Calculated properties

| compound | space group | theory | volume per atom [Å³/atom] | measured |
|---|---|---|---|---|
| ordered MgSi0.5Ge0.5O3 | R3 | revPBE+D3 | 9.5 | - |
| ordered Hf0.5Zr0.5O2 | I41/a | DFT-PBEsol | 11.0 | - |
| LiCu2VS4 (lithium copper vanadium sulfide) | P-42m | LAK | 22.0 | - |
| In2S2Se | C2 | DFT-PBE | 24.1 | - |
| Si4C | R3m | PET-OMat-S (machine-learned potential) | 16.0 | - |
| InTi4C2Sb | P-6m2 | PET-MAD-S 1.6 (machine-learned potential) | 15.0 | - |
| AgSe3 (silver selenide) | Im-3m | PET-OMAD-S (machine-learned potential) | 20.4 | - |
| In5NP3As | Imm2 | DFT-PBEsol | 23.6 | - |
| magnesium telluride | F-43m | DFT-PBE | 34.5 | MgTe (P63mc): volume 32.42 Å³/atom (diffraction) |
| tungsten(VI) sulfide | P4/ncc | r2SCAN+D3(BJ) | 23.9 | - |
| HfSnS2Te2 | P3m1 | PBE+D3(BJ) | 26.2 | - |
| GaAl5As2P4 | Pm | PET-OMAD-S (machine-learned potential) | 21.2 | - |